{"compound": "HfTaN", "space_group": "P3m1", "method": "PBEsol", "formation energy from the elements [eV per atom]": -1.19}
{"compound": "FeCo₂Ni", "space_group": "Fm3̄m", "method": "r2SCAN", "formation energy from the elements [eV per atom]": -0.02}
{"compound": "NF3", "space_group": "R3m", "method": "rev-vdW-DF2", "formation energy from the elements [eV per atom]": -0.53}
{"compound": "NiPd₄O₅", "space_group": "Cccm", "method": "r²SCAN+U", "formation energy from the elements [eV per atom]": -0.74}
{"compound": "HfNb3Zn", "space_group": "I4mm", "method": "r2SCAN", "formation energy from the elements [eV per atom]": -0.07}
{"compound": "LaHSe", "space_group": "P6̄m2", "method": "r²SCANh", "formation energy from the elements [eV per atom]": -1.80}
{"compound": "CuRhO₂", "space_group": "P6₃/mmc", "method": "r²SCAN+U", "formation energy from the elements [eV per atom]": -0.88}
{"compound": "Ac₄As₃", "space_group": "Pm3̄m", "method": "r²SCAN+rVV10", "formation energy from the elements [eV per atom]": -1.44}
{"compound": "Sr₆ZrO₈", "space_group": "Fm3̄m", "method": "r2SCAN", "formation energy from the elements [eV per atom]": -3.17}
{"compound": "Bi₂MnTe₄ (manganese bismuth telluride)", "space_group": "R3̄m", "method": "r²SCAN+rVV10", "formation energy from the elements [eV per atom]": -0.34}
{"compound": "Dy₁₁Mn₁₂C₁₈", "space_group": "I4̄3m", "method": "r2SCAN", "formation energy from the elements [eV per atom]": -0.40}
{"compound": "As₂S₃ (arsenic trisulfide)", "space_group": "R3c", "method": "r²SCAN+rVV10", "formation energy from the elements [eV per atom]": -0.15, "lab value": "As2S3 (P21/c): formation enthalpy -91.61 kJ/mol (298 K, fluorine bomb calorimetry)"}
{"compound": "SiSeS", "space_group": "P2₁/c", "method": "vdW-DF-cx", "formation energy from the elements [eV per atom]": -0.53}
{"compound": "CaTiTeO6", "space_group": "P312", "method": "HSE06", "formation energy from the elements [eV per atom]": -2.31}
{"compound": "Cu₃TaTe₄ (copper tantalum telluride)", "space_group": "P4̄3m", "method": "r2SCAN", "formation energy from the elements [eV per atom]": -0.33}
{"compound": "cubic pyrochlore bismuth pyrotitanate", "method": "r²SCAN+rVV10", "formation energy from the elements [eV per atom]": -2.44}
{"compound": "GeRuTe", "space_group": "Pmn2₁", "method": "optB86b-vdW", "formation energy from the elements [eV per atom]": -0.20}
{"compound": "3R-MoSeS", "space_group": "R3m", "method": "vdW-DF-cx", "formation energy from the elements [eV per atom]": -0.83}
{"compound": "PtSiS", "space_group": "P213", "method": "optB86b-vdW", "formation energy from the elements [eV per atom]": -0.74}
{"compound": "Li₂Al₂GeP₄", "space_group": "I222", "method": "r2SCAN", "formation energy from the elements [eV per atom]": -0.55}
{"compound": "Sc₂Ni₂SnTe", "space_group": "P4̄m2", "method": "HSE06", "formation energy from the elements [eV per atom]": -0.93}
{"compound": "NaLuMg6S8", "space_group": "R3m", "method": "HSE06", "formation energy from the elements [eV per atom]": -1.68}
{"compound": "Cu₇Ni₂Te₁₂", "space_group": "P3̄1m", "method": "r²SCAN+rVV10", "formation energy from the elements [eV per atom]": -0.09}
{"compound": "Ag₂CuTaSe₄", "space_group": "P4̄2m", "method": "r²SCAN+rVV10", "formation energy from the elements [eV per atom]": -0.48}
{"compound": "GaN (gallium nitride)", "space_group": "R3m", "method": "r2SCAN", "formation energy from the elements [eV per atom]": -0.63, "lab value": "GaN (P63mc): formation enthalpy -100 kJ/mol"}
{"compound": "Ca₃V₂O₈ (calcium orthovanadate)", "space_group": "P2₁/c", "method": "HSE06", "formation energy from the elements [eV per atom]": -2.85, "lab value": "Ca3V2O8 (R3c): formation enthalpy -3780 kJ/mol (298 K, thermochemical tables)"}
{"compound": "KO₂ (potassium superoxide)", "space_group": "C2/c", "method": "HSE06+D3", "formation energy from the elements [eV per atom]": -0.93, "lab value": "KO2 (I4/mmm): formation enthalpy -284.93 kJ/mol (298 K)"}
{"compound": "Cu₃BS₄", "space_group": "P4̄3m", "method": "r2SCAN", "formation energy from the elements [eV per atom]": -0.40}
{"compound": "Li₅ZnN₄", "space_group": "P4/m", "method": "r2SCAN", "formation energy from the elements [eV per atom]": -0.21}
{"compound": "Be₂Nb₂O₇", "space_group": "P1̄", "method": "HSE06", "formation energy from the elements [eV per atom]": -2.75}
{"compound": "BiSbO₃", "space_group": "Pnma", "method": "r²SCAN+D4", "formation energy from the elements [eV per atom]": -1.39}
{"compound": "ordered CdSe₀.₅S₀.₅", "space_group": "P3m1", "method": "r2SCAN", "formation energy from the elements [eV per atom]": -0.78}